DFT results

sX-LDA predicts that InGaBP3 in P63mc, hexagonal (under biaxial strain of -3% in the (0001) plane) (remark: doubtful: the gap is so narrow that the bands may be crossed or inverted) has a theoretical bandgap energy of 0.07 eV.

r2SCAN gives Ti4MoWAl6 in C2/m a density of states within about 0.4 eV of the Fermi energy of 0.582 states/eV per atom.

HSE06 gives Ba2LaRuO6 in R-3 (+2% uniaxial strain along [0001]) (remark: not the ground state) a volume of 15.6 Å3/atom. When unstrained Ba2LaRuO6 (P-1) is measured, the volume is 15.59 Å³/atom (diffraction).

PBEsol gives PdZnF4 in I-4, tetragonal a minimum optical phonon frequency ω_min at the Γ point (imaginary modes negative) of 107.5 cm^-1.